Computed values

D022-Ga3Ti (-0.5% biaxial strain in the (001) plane) was studied in SevenNet-l3i5 (machine-learned potential), where its cell volume per atom equals 15.9 Å³/atom. Experiment gives unstrained Ga3Ti (I4/mmm) a volume of 15.67 Å³/atom (diffraction). Within GGA-PBEsol, B2 HgLu (remark: without LO-TO splitting) is found to have a maximum zone-center phonon frequency (no LO-TO splitting) of 87 1/cm. Within mBJ, wurtzite germanium carbide (+2% biaxial strain in the (0001) plane) is found to have a calculated VBM–CBM gap of 2.96 eV. Within GGA-PBEsol, Al2AsSb (space group P-4m2) (remark: doubtful) is found to have an ε∞ (isotropic average) of 11.24 and a directionally averaged long-wavelength refractive index of 3.352.